Calculated properties

compound; space group; system; theory; remark; result; observed
SrCaNi2Zn intermetallic; Imm2; -; GGA-PBEsol; -; average volume per atom 20 Å^3/atom; -
Rb2CdF2I2; I4/mmm; biaxially strained by -1% in the (001) plane; SOGGA; -; "total energy per atom referenced to zero strain 1.395 meV/atom; average in-plane normal stress (+ tensile, − compressive) -0.697 GPa"; -
Cs2H2FCl3; Fmm2; -; vdW-DF3-opt2; -; enthalpy of formation -1.7 eV per atom; -
In7As5Sb2; I-4m2; -; GGA-PBEsol; without LO-TO splitting; maximum zone-center phonon frequency (no LO-TO splitting) 213 cm⁻¹; -
ZnPbSn2Te4 (zinc lead tin telluride); P2/m; -; PET-OMAD-S (machine-learned potential); without LO-TO splitting; maximum zone-center phonon frequency (no LO-TO splitting) 125 cm⁻¹; -
Pt2NiCuAl2; R3m; -; PET-OMat-S (machine-learned potential); -; "Hill-averaged shear modulus GH 10.32 GPa; Hill-averaged Young's modulus 30.18 GPa; stiffness matrix element C11 143.0 GPa; stiffness matrix element C12 126.0 GPa; stiffness matrix element C13 124.1 GPa; stiffness matrix element C33 171.0 GPa"; -
SrHfSi2O7; Cmcm; -; GGA-PBEsol; -; "Hill-averaged shear modulus GH 39.52 GPa; Hill-averaged Young's modulus 104.1 GPa; Poisson's ratio (Voigt–Reuss–Hill average) 0.317; speed of sound (longitudinal, polycrystalline) 5.386 km s⁻¹; shear sound speed (polycrystalline) 2.788 km s⁻¹"; -
SnGe3O8; C2/m; -; rVV10; -; calculated band gap 1.3 eV; -
Zr2S2SeTe; P3m1; biaxially strained by +1.5% in the (0001) plane; r2SCAN+D3(BJ); -; "density of electronic states g(E) within roughly 0.2 eV on either side of the Fermi level 0.219 states/eV per atom; total energy per atom referenced to zero strain 4.066 meV/atom; average in-plane normal stress (+ tensile, − compressive) 1.823 GPa"; -
K2Na2Mg3ZnP4; Fmm2; -; PET-MAD-S 1.6 (machine-learned potential); -; "shear sound speed (polycrystalline) 2.842 km s⁻¹; elastic-constant Debye temperature TD 332.2 K"; -
Ba2CaSnSe3S; Pm; -; r²SCAN; -; "calculated density 4.710 g/cm^3; avg. NN distance rNN 3.010 Å; lattice constant a 7.654 Å; b lattice parameter 4.423 Å; lattice parameter c 7.758 Å; lattice parameter β (conventional cell) 109.5 degrees"; -
Hf2N2S; Immm; -3.6% uniaxial deformation along [010]; r²SCAN; -; average volume per atom 16 Å^3/atom; -
Al6P5As; C222; +2.4% uniaxial deformation along [010]; r²SCAN; -; "distance from Al to its farthest first-shell neighbor 2.441 Å; mean transverse strain ε_trans -0.757 %"; -
MgCdZn2S4; R3m; -; DFT-LDA; -; enthalpy of formation -1.0 eV per atom; -
4H-ZnS; P63mc; +1.6% uniaxial strain along [0001]; r²SCAN; -; average volume per atom 20 Å^3/atom; unstrained ZnS (4-layer polytype, P63mc): volume = 19.81 Å³/atom (diffraction)
CuNi3; Fmmm; -; HSE; -; calculated band gap 0.0 eV; -
AlGa3P2Bi2; C2; -; mBEEF; doubtful: it includes the strain energy of another functional's geometry; enthalpy of formation -0.2 eV per atom; -
Pb5S2Se2Te; R3m; +2% strain along [0001], no Poisson relaxation; DFT-LDA; -; calculated direct band gap 0.581 eV; -
Sr2MnO2Cl2; I4/mmm; -0.8% uniaxial deformation along [001]; GGA-PBEsol; -; total magnetic moment per atom 0.6 μB/atom; -
InGa5P5Sb; P3m1; +2.4% biaxial strain in the (0001) plane, other dimensions held; r2SCAN+SOC; -; "total energy per atom referenced to zero strain 14.24 meV/atom; average in-plane normal stress (+ tensile, − compressive) 3.993 GPa"; -
Sc4CuRu3 intermetallic; Im-3m; -; GGA-PBEsol; -; bulk modulus 143 GPa; -
YZr3; P-6m2; -; r²SCAN; -; "ρ0λ within the basal plane 17.69 10⁻¹⁶ Ω m²; product of resistivity and electron mean free path along the c direction 35.96 10⁻¹⁶ Ω m²"; -
Au3VTe4; P-43m; -; DFT-LDA; -; mh* (harmonic average over directions) 0.256 m_e; -
AuGaSSe; Cm; -; rVV10; -; "calculated density 6.561 g/cm^3; avg. NN distance rNN 2.406 Å; lattice constant a 13.44 Å; b lattice parameter 4.001 Å; lattice parameter c 7.187 Å; lattice parameter β (conventional cell) 98.36 degrees"; -